Computed values

[DFT-PBE] TiO2 (Pca2_1, orthorhombic), under 10 GPa: volumetric mass density = 4.810 g cm⁻³, average distance from each atom to its closest neighbor = 1.901 Å, shortest interatomic distance involving Ti = 1.861 Å [observed: TiO2 (tetragonal) at ambient pressure: density = 4.25 g/cm³ (theoretical (fully dense))]
[DFT-PBE] simple cubic Bi: volumetric mass density = 9.848 g cm⁻³, average distance from each atom to its closest neighbor = 3.278 Å, lattice parameter a = 3.278 Å, mean Bi-site bond distance (CN = 6) = 3.278 Å [observed: Bi (phase not stated): density = 9.8 g/cm³ (solid phase)]
[DFT-PBEsol] CaMnZn (P4/nmm): volumetric mass density = 4.356 g cm⁻³, average distance from each atom to its closest neighbor = 2.706 Å, lattice parameter a = 4.139 Å, unit-cell parameter c = 7.138 Å, mean Zn-site bond distance (CN = 4) = 2.526 Å
[DFT-PBEsol] VTaNbO6 (C2/m, monoclinic): volumetric mass density = 6.944 g cm⁻³, average distance from each atom to its closest neighbor = 1.972 Å, lattice parameter a = 8.926 Å, lattice constant b = 6.784 Å, unit-cell parameter c = 7.306 Å, conventional unit cell angle β = 114.5 °
[DFT (r2SCAN)] hexagonal YGaO3 (P63cm): volumetric mass density = 5.583 g cm⁻³, average distance from each atom to its closest neighbor = 1.987 Å, lattice parameter a = 6.053 Å, unit-cell parameter c = 11.62 Å, mean Y-site bond distance (CN = 7) = 2.308 Å [observed: a = 6.065, c = 11.615 Å]
[rev-vdW-DF2] SbB2N3 (Amm2, orthorhombic): volumetric mass density = 4.795 g cm⁻³, average distance from each atom to its closest neighbor = 1.558 Å, lattice parameter a = 5.401 Å, lattice constant b = 2.670 Å, unit-cell parameter c = 17.81 Å, mean Sb-site bond distance (CN = 3) = 2.354 Å
[rev-vdW-DF2] InB2N3 (R-3c, rhombohedral): volumetric mass density = 4.456 g cm⁻³, average distance from each atom to its closest neighbor = 1.568 Å, lattice parameter a = 4.903 Å, unit-cell parameter c = 19.17 Å, mean In-site bond distance (CN = 3) = 2.039 Å
[DFT (r2SCAN)] HfGeSi2O8 (C2, monoclinic): volumetric mass density = 3.657 g cm⁻³, average distance from each atom to its closest neighbor = 1.656 Å, lattice parameter a = 7.382 Å, lattice constant b = 7.348 Å, unit-cell parameter c = 7.289 Å, conventional unit cell angle β = 90.97 °
[rev-vdW-DF2] WVSe2Te2 (P-6m2, hexagonal): volumetric mass density = 7.963 g cm⁻³, average distance from each atom to its closest neighbor = 2.623 Å, lattice parameter a = 3.439 Å, unit-cell parameter c = 13.19 Å, mean V-site bond distance (CN = 6) = 2.523 Å
[DFT-PBEsol] body-centered cubic Al: volumetric mass density = 2.699 g cm⁻³, average distance from each atom to its closest neighbor = 2.783 Å, lattice parameter a = 3.214 Å, shortest interatomic distance involving Al = 2.783 Å [observed: Al (Fm-3m): density = 2.699 g/cm³ (99.996% Al)]
[DFT-PBE] AuPS4 (I-4, tetragonal): volumetric mass density = 4.111 g cm⁻³, average distance from each atom to its closest neighbor = 2.127 Å, lattice parameter a = 6.566 Å, unit-cell parameter c = 6.674 Å, mean Au-site bond distance (CN = 4) = 2.415 Å
[DFT-PBEsol] RuNi2Si6 (I4/mmm, tetragonal): volumetric mass density = 5.233 g cm⁻³, average distance from each atom to its closest neighbor = 2.352 Å, lattice parameter a = 3.840 Å, unit-cell parameter c = 16.65 Å, mean Ni-site bond distance (CN = 8) = 2.343 Å
[DFT-PBEsol] ZnSn4S5 (I4/mmm, tetragonal): volumetric mass density = 5.051 g cm⁻³, average distance from each atom to its closest neighbor = 2.527 Å, lattice parameter a = 4.025 Å, unit-cell parameter c = 28.43 Å, mean Zn-site bond distance (CN = 6) = 2.669 Å
[DFT-PBE] Sc4YN5 (C2/m, monoclinic): volumetric mass density = 4.613 g cm⁻³, average distance from each atom to its closest neighbor = 2.240 Å, lattice parameter a = 10.79 Å, lattice constant b = 3.253 Å, unit-cell parameter c = 7.981 Å, conventional unit cell angle β = 119.5 °
[DFT (r2SCAN)] ZrV5CN5 (P3m1, trigonal): volumetric mass density = 6.455 g cm⁻³, average distance from each atom to its closest neighbor = 2.067 Å, lattice parameter a = 2.848 Å, unit-cell parameter c = 15.67 Å, mean V-site bond distance (CN = 6) = 2.072 Å
[DFT-PBEsol] Sr2MnVO6 (P4/mmm, tetragonal): volumetric mass density = 5.685 g cm⁻³, average distance from each atom to its closest neighbor = 2.043 Å, lattice parameter a = 3.824 Å, unit-cell parameter c = 7.531 Å, mean V-site bond distance (CN = 6) = 1.898 Å
[DFT (LDA)] Sr2LaNbO6 (P4/mmm, tetragonal): volumetric mass density = 5.419 g cm⁻³, average distance from each atom to its closest neighbor = 2.223 Å, lattice parameter a = 4.253 Å, unit-cell parameter c = 8.522 Å, mean La-site bond distance (CN = 6) = 2.210 Å
[PBE+D3(BJ)] Co5BiO12 (C2/m, monoclinic): volumetric mass density = 5.963 g cm⁻³, average distance from each atom to its closest neighbor = 1.905 Å, lattice parameter a = 5.054 Å, lattice constant b = 8.754 Å, unit-cell parameter c = 8.917 Å, conventional unit cell angle β = 100.9 °
[DFT-PBEsol] rock-salt AgCl (Fm-3m), -3% biaxial strain in the (110) plane: volumetric mass density = 5.971 g cm⁻³, average distance from each atom to its closest neighbor = 2.641 Å, smallest first-neighbour distance of silver = 2.641 Å, first-shell Ag bond distance (max.) = 2.751 Å, perpendicular strain ε⊥ along the (110) normal = 4.958 % [observed: unstrained AgCl (cerargyrite, Fm-3m): density = 5.6 g/cm³]
[DFT-PBEsol] rock-salt ScN (Fm-3m, cubic): volumetric mass density = 4.401 g cm⁻³, average distance from each atom to its closest neighbor = 2.232 Å, lattice parameter a = 4.465 Å, mean Sc-site bond distance (CN = 6) = 2.232 Å [observed: density = 4.21 g/cm³ (B1), a = 4.498 Å (powder X-ray diffraction)]
[DFT (r2SCAN)] Rb2CO3 (P6_3/mcm, hexagonal): volumetric mass density = 3.713 g cm⁻³, average distance from each atom to its closest neighbor = 1.838 Å, lattice parameter a = 5.756 Å, unit-cell parameter c = 7.200 Å, mean Rb-site bond distance (CN = 6) = 2.914 Å [observed: Rb2CO3 (P21/c): density = 3.47 g/cm³]
[DFT-PBEsol] CoZnOTe (P3m1, trigonal): volumetric mass density = 6.511 g cm⁻³, average distance from each atom to its closest neighbor = 2.098 Å, lattice parameter a = 3.493 Å, unit-cell parameter c = 6.467 Å, mean Te-site bond distance (CN = 4) = 2.605 Å
[DFT-PBE] Si-XII: volumetric mass density = 2.562 g cm⁻³, average distance from each atom to its closest neighbor = 2.367 Å, lattice parameter a = 9.440 Å, unit-cell parameter c = 5.661 Å, shortest interatomic distance involving Si = 2.362 Å [observed: Si (phase not stated): density = 2.33 g/cm³ (77 K)]
[DFT-PBEsol] ZnCr2Se4 (Fd-3m): volumetric mass density = 5.700 g cm⁻³, average distance from each atom to its closest neighbor = 2.458 Å, lattice parameter a = 10.42 Å, mean Cr-site bond distance (CN = 6) = 2.503 Å [observed: density = 5.55 g/cm³ (spinel, X-ray), a = 10.443 Å (cubic)]